mcconnellite (CuCrO2): calculated and measured properties

### Highest zone-center phonon (calculated without LO-TO splitting)
| source | value | notes |
|---|---|---|
| BEEF-vdW | 639 cm⁻¹ | calculated |
| vdW-DF-cx | 682 cm⁻¹ | calculated |
| DFT (PBE) | 649 cm⁻¹ | calculated |
| rVV10 | 654 cm⁻¹ | calculated |
| DFT (PBEsol) | 688 cm⁻¹ | calculated |
| optB86b-vdW | 670 cm⁻¹ | calculated |
| MS2 | 705 cm⁻¹ | calculated |
| HSE06 hybrid DFT | 714 cm⁻¹ | calculated |
| DFT-LDA | 732 cm⁻¹ | calculated |
| r2SCAN meta-GGA | 700 cm⁻¹ | calculated |
| r2SCAN+D4 | 707 cm⁻¹ | calculated |
| PBE0 | 717 cm⁻¹ | calculated |
| r2SCAN0 | 742 cm⁻¹ | calculated |
| r2SCAN+rVV10 | 707 cm⁻¹ | calculated |
| lab | 703 cm⁻¹ | 3-layer polytype, powder, Raman |
| lab | 702.7 cm⁻¹ | 3-layer polytype, powder, Raman |

### Direct gap
| source | value | notes |
|---|---|---|
| PBE0 | 4.28 eV | calculated |
| B3LYP | 3.85 eV | calculated |
| revPBE | 1.59 eV | calculated |
| PBE+U | 2.20 eV | calculated |
| r2SCAN meta-GGA | 2.19 eV | calculated |
| HSE06 hybrid DFT | 3.51 eV | calculated |
| PBE+D3 | 1.56 eV | calculated |
| DFT-LDA | 1.00 eV | calculated |
| DFT (PBEsol) | 1.45 eV | calculated |
| DFT (PBE) | 1.57 eV | calculated |
| RPBE | 1.60 eV | calculated |
| r2SCAN+D3 | 2.21 eV | calculated |
| SCAN | 2.21 eV | calculated |
| r2SCAN+U+rVV10 | 2.65 eV | calculated |
| lab | 3.24 eV | smallest direct gap, powder, 295 K, diffuse reflectance |

### C33
| source | value | notes |
|---|---|---|
| DFT-LDA | 594 GPa | calculated |
| PBE+D3 | 477 GPa | calculated |
| BLYP | 407 GPa | calculated |
| r2SCAN0 | 520 GPa | calculated |
| DFT (PBEsol) | 508 GPa | calculated |
| r2SCAN meta-GGA | 498 GPa | calculated |
| SCAN | 508 GPa | calculated |
| HSE06 hybrid DFT | 483 GPa | calculated |
| DFT (PBE) | 442 GPa | calculated |
| PBE0 | 486 GPa | calculated |
| RPBE | 399 GPa | calculated |
| PBE+U | 428 GPa | calculated |
| MS2 | 489 GPa | calculated |
| r2SCAN+rVV10 | 513 GPa | calculated |
| lab | 470 GPa | experimental value quoted from Aktas et al. |